With MS2, we obtain for the (100) surface plane of theta-Al₂O₃ (d_slab = 11.6 Å) a calculated smallest direct gap of 5.019 eV. When bulk Al2O3 (R-3c) is measured, the band gap is 8.8 eV.
Calculations on a neutral Se vacancy (VSe) in Mo₃TaS₆Se₂ [Imm2, orthorhombic] (24 atoms per supercell, pure elements as reference) with PBE+D3(BJ) yield a formation energy of 3.00 eV.
Calculations on a neutral Li vacancy (VLi) (next to 4 Li and 4 Sn) in Sn₂Li₅ [R3̄m, rhombohedral] (cell size N_atoms = 28) with r²SCAN yield a density of states within about 0.4 eV of the Fermi level of 0.172 states/eV per atom.
Calculations on a neutral Te-on-Sb antisite (TeSb) (next to 6 Te) in a sheet of Bi₂Sb₂SeTe₅ (20 atoms per supercell, pure elements as reference) with r²SCAN (remark: doubtful: it includes the strain energy of another functional's geometry) yield a formation energy of 1.18 eV.
Calculations on the (0001) surface plane of hexagonal TaSi₂ (d_slab = 4.4 Å) with GGA-PBEsol yield a work function of 4.41 eV. When TaSi2 (P6222) is measured, the work function is 4.71 eV (298 K).
With GGA-PBEsol, we obtain for the (001) surface plane of WNiO₄ [P2/c, monoclinic] (d_slab = 4.9 Å) a largest spin moment on one atom of 1.531 μB.
Calculations on ε-Ag3Sn [Pmmn] with WC yield a density of states within about 0.2 eV of the Fermi level of 0.290 states/eV per atom.
Calculations on a neutral Ge vacancy (VGe) (site 2 of 2) in Zr₃Ge₃N₈ [C2, monoclinic] (28 atoms per supercell, pure elements as reference) with GGA-PBE yield a formation energy of 4.45 eV.
Calculations on the (112̄0) surface plane of CoRh [P6̄m2, hexagonal] (d_slab = 5.2 Å) with LDA yield a calculated band gap of 0.00 eV.
With r²SCAN+rVV10, we obtain for MoVN₂ [P3̄m1, trigonal] a density of states within about 0.2 eV of the Fermi level of 0.478 states/eV per atom and a mean Fermi velocity of 4.925 10⁵ m/s.
With PBE+D3(BJ), we obtain for a freestanding sheet of GaInSSe [P3m1, trigonal] (1 ML) an electron affinity of 4.48 eV.
Calculations on C14 Os₂Sc with GGA-PBEsol yield a calculated band gap of 0.00 eV. Measurements on Os2Sc (P63/mmc) find a band gap of 0 eV (C14, a metal, no gap).
Calculations on H₄PF [P6₃mc, hexagonal] with PBE+D3(BJ) yield a lattice constant a of 5.773 Å, a lattice constant c of 9.428 Å, a density of 0.659 g/cm³, a mean distance to the nearest neighbour of 1.275 Å and a mean distance from P to its 3 nearest neighbours of 1.422 Å.
Calculations on WTa₄C₅ [Immm, orthorhombic] with WC yield a density of states within about 0.4 eV of the Fermi level of 0.356 states/eV per atom.
Calculations on CaLi₂ [Fd3̄m, cubic] with LDA yield a density of states within about 0.4 eV of the Fermi level of 0.796 states/eV per atom.
Calculations on a neutral B interstitial in Ni3Si [Pm-3m] (32-atom cell) with TPSS yield a density of states within about 0.4 eV of the Fermi level of 0.477 states/eV per atom.
With GGA-PBEsol, we obtain for Ta substituting for Ti in C54 TiGe2 [Fddd] (25% Ta) a density of states within about 0.4 eV of the Fermi level of 0.322 states/eV per atom.
With GGA-PBEsol, we obtain for W substituting for Cr in LaCrGe3 [P63/mmc] (16.7% W) a lattice constant a of 6.147 Å, a lattice constant c of 5.678 Å, a mean distance from the doped site to its 6 nearest neighbours of 2.559 Å and a change in volume per atom of 1.157 %.
Calculations on the (101̄0) surface plane of anti-CdI2-type Ti₂O (d_slab = 12.8 Å) with GGA-PBEsol yield a density of states within about 0.2 eV of the Fermi level of 1.027 states/eV per atom.
With r²SCAN, we obtain for the (010) surface plane of ordered Ge₀.₅Si₀.₅O₂ [Cmmm, orthorhombic] (d_slab = 12.3 Å) an ionization energy of 8.13 eV.
Calculations on Au₃CuSn₄ [P3̄m1, trigonal] with GGA-PBE yield a formation energy of -0.16 eV per atom.
With r²SCAN, we obtain for the (100) surface plane of Al₂GaP₂N [Imm2, orthorhombic] (d_slab = 9.0 Å) an ionization energy of 5.44 eV.
With HSE06@PBE, we obtain for the (001) surface plane of rocksalt CaSe [Fm3̄m, cubic] (d_slab = 5.9 Å) a calculated smallest direct gap of 3.659 eV. In experiments on bulk CaSe (Fm-3m), the smallest direct gap is 4.9 eV.
With rSCAN, we obtain for Sr₁₂Si₈Sb₁₅Se [P1, triclinic] a calculated widest gap near the Fermi level of 0.722 eV and a calculated gap between filled and empty levels of 0.000 eV.